Simulation summary

Calculations on CuNi2O3 in I4/mmm with LDA yield a magnetic moment per atom of 0.00 Bohr magnetons per atom.
Calculations on MnRuO$_3$ in R3c (+2% biaxial strain in the (0001) plane, other dimensions held) with GGA-PBE yield a magnetic moment per atom of 0.60 Bohr magnetons per atom.
Calculations on HfZr2VN4 in P4mm (+2% biaxial strain in the (001) plane) with GGA-PBEsol yield a magnetic moment per atom of 0.21 Bohr magnetons per atom.
With GGA-PBE, we obtain for tetrataenite (FeNi) a magnetic moment per atom of 1.61 Bohr magnetons per atom. Measurements on FeNi (alloy, Fm-3m) find a saturation moment per atom of 1.64 μB (magnetic induction).
Calculations on Ti$_3$VO$_8$ in C2/m (+3% uniaxial strain along [010]) with GGA-PBEsol yield a magnetic moment per atom of 0.08 Bohr magnetons per atom.
With GGA-PBEsol, we obtain for LiV$_2$O$_4$ spinel (-4.5% uniaxial strain along [001], other dimensions held) a magnetic moment per atom of 0.33 Bohr magnetons per atom.
Calculations on IrNi$_2$Cu in I4/mmm with optB88-vdW yield a magnetic moment per atom of 0.21 Bohr magnetons per atom.
Calculations on Li$_2$FeNiO$_4$ in I$\bar{4}$m2 (+0.8% biaxial strain in the (110) plane) with GGA-PBEsol yield a magnetic moment per atom of 0.43 Bohr magnetons per atom.
Calculations on MnPdAgIn in F$\bar{4}$3m with GGA-PBE yield a magnetic moment per atom of 1.02 Bohr magnetons per atom.
With GGA-PBE, we obtain for Rh$_3$Cu$_3$Ni$_2$ in R$\bar{3}$m a magnetic moment per atom of 0.28 Bohr magnetons per atom.
Calculations on Sr$_3$BVO$_7$ in P6$_3$mc with r²SCAN yield a magnetic moment per atom of 0.00 Bohr magnetons per atom.
With rev-vdW-DF2, we obtain for MnPtBi in P4$_2$/mmc a magnetic moment per atom of 1.46 Bohr magnetons per atom.
Calculations on gaspéite (NiCO$_3$) with r²SCAN yield a magnetic moment per atom of 0.00 Bohr magnetons per atom.
With GGA-PBE, we obtain for MnAu$_2$ in I4/mmm a magnetic moment per atom of 1.35 Bohr magnetons per atom. Experimentally, it has a saturation moment per atom of 1.16 μB (tetragonal, in a saturating field, field-induced ferromagnetic state, extrapolated to infinite field and 0 K, magnetization).
Calculations on Cs$_2$VGe$_3$O$_9$ in P6$_3$/m with PBE+U yield a magnetic moment per atom of 0.00 Bohr magnetons per atom.
Calculations on Sc$_2$RuBiO$_6$ in R3 with r²SCAN yield a magnetic moment per atom of 0.10 Bohr magnetons per atom.
With SCAN, we obtain for Ba2RuSnO6 in P4/mmm (remark: doubtful: the run may have ended in a false, metastable or unconverged electronic or spin state) a magnetic moment per atom of 0.00 Bohr magnetons per atom.
With r²SCAN, we obtain for cubic MoC in Fm-3m (on the lattice of NbC) a magnetic moment per atom of 0.00 Bohr magnetons per atom.
Calculations on NbMnGe in P-62m with LAK yield a magnetic moment per atom of 0.98 Bohr magnetons per atom.
Calculations on yavapaiite-type BaMoP$_2$O$_8$ (+2% uniaxial strain along [001]) with revTPSS yield a magnetic moment per atom of 0.17 Bohr magnetons per atom.
Calculations on LiNiGa4 in I4/mcm with GGA-PBE yield a magnetic moment per atom of 0.00 Bohr magnetons per atom.
With LDA, we obtain for Nb$_2$TiVSe$_8$ in C2/m a magnetic moment per atom of 0.12 Bohr magnetons per atom.
Calculations on perovskite RbMnF$_3$ (-2% biaxial strain in the (001) plane) with AM05 yield a magnetic moment per atom of 0.00 Bohr magnetons per atom.
With GGA-PBE, we obtain for MnZnOTe in P3m1 (-1% biaxial strain in the (0001) plane) a magnetic moment per atom of 1.25 Bohr magnetons per atom.